1. Ag2HgP2 (silver mercury phosphide) (space group Cmcm): r2SCAN+rVV10 atomic volume 21.3 Å3/atom
2. PtGeI6 (space group R3): DFT-HSE06 theoretical direct band gap 1.36 eV
3. NaFeS2 (sodium iron sulfide) (space group Cm): DFT-r2SCAN atomic volume 22.3 Å3/atom [lab value: NaFeS2 (I222): volume 22.84 Å³/atom (diffraction)]
4. Ca2CN (space group P-1): DFT-r2SCAN formation energy from the elements -0.65 eV per atom